Calculated properties

Compound; Symmetry; System; Theory; Remark; Theoretical direct gap Eg,dir [eV]; expt.
AlGaIn₂N₄; Pmm2, orthorhombic; -; HSE06 hybrid DFT; -; 1.464; -
TiSiC₂; P6₃mc, hexagonal; -; WC; -; 0.991; -
Sn₂SSe₃; P3̄m1, trigonal; +0.5% biaxial strain in the (0001) plane; HSE06@PBE; -; 1.634; -
Sb₃N₅; Cmcm, orthorhombic; -; revTPSS; -; 0.528; -
BiNbLi₂O₆; R3̄, rhombohedral; +2.25% biaxial strain in the (0001) plane; HSE06@PBE; -; 2.804; -
Na₅Cl₃I₂; C2/m, monoclinic; -; HSE06@PBE; -; 4.422; -
SnGe₂SiO₈; Pmmm, orthorhombic; -; PBE0@PBE; -; 3.716; -
ZnCdO₂; P3m1, trigonal; at 20 GPa; HSE06 hybrid DFT; -; 1.503; -
2H-AlN; -; +0.75% biaxial strain in the (0001) plane; PBE+D3(BJ); -; 4.353; unstrained AlN (wurtzite, P63mc): band gap 6.2 eV (300 K, direct)
AlGaIn₂O₆; R3, rhombohedral; -1% uniaxial strain along [0001]; HSE06@PBE; -; 3.863; -
SnGeC₁₄; P4̄m2, tetragonal; +1% biaxial strain in the (001) plane; DFT-LDA; -; 1.940; -
antiperovskite PbCa₃O; Pm3̄m, cubic; +1% uniaxial strain along [110]; PBEsol0; -; 0.341; -
Zr₃HfSe₈; P4̄m2, tetragonal; at 0.5 GPa; DFT (PBE); -; 0.316; -
GeSi₃; Pmc2₁, orthorhombic; +2.25% shear strain between [001] and [100]; HSE06 hybrid DFT; -; 0.983; -
CaH2O2; P-3m1; +1.5% biaxial strain in the (0001) plane; rSCAN; -; 4.772; -
PbMg2SeTe2; Imm2; -1% uniaxial strain along [010]; DFT (PBEsol); -; 1.552; -
ZrHfCaBaO₆; I4̄, tetragonal; -; DFT (PBEsol); -; 3.872; -
ZrSSe; -; sheet; DFT-LDA; -; 1.135; -
MoO₃; Ama2, orthorhombic; on the lattice of CrO3; DFT (PBE); -; 2.852; MoO3 (orthorhombic alpha-MoO3, Pnma): smallest direct gap 3.2 eV (nanostructure, diffuse reflectance spectroscopy)
rock salt CsH; Fm3̄m, cubic; -; GW (G0W0 from PBE); -; 4.224; band gap 4.4 eV (at zero pressure)
tetragonal HfO₂; -; -; SCAN; -; 5.279; HfO2 (monoclinic, P21/c): smallest direct gap 5.61 eV (powder, 300 K, diffuse reflectance)
PtZrGe; F4̄3m, cubic; -; GLLB-SC; -; 2.317; -
trigonal GeSb₄Te₇; -; -; HSE06@PBE; doubtful: the step to a band edge, which was taken from another method's bands, may not hold here; 0.241; -
cubic CdTe; -; -; GW (G0W0 from LDA); -; 1.147; band gap 1.44 eV